Calculated properties

delta-MgB₂H₈ by HSE06@PBE => calculated bandgap energy 6.63 eV
Hf₂SrSnO₆ in P4/mmm by DFT-r2SCAN (remark: doubtful) => orientationally averaged effective hole mass (harmonic average) 1.655 m0
Al₂O₃ in R3m by DFT-PBE (remark: without LO-TO splitting) => highest Γ-point phonon frequency 821 cm^-1; vs measured: Al2O3 (corundum, R-3c): highest zone-centre phonon = 751 cm⁻¹ (ceramic, Raman backscattering)
SnGaMo₃Zr₃ in R3, at 9 GPa by r²SCAN+rVV10 => calculated bandgap energy 0.00 eV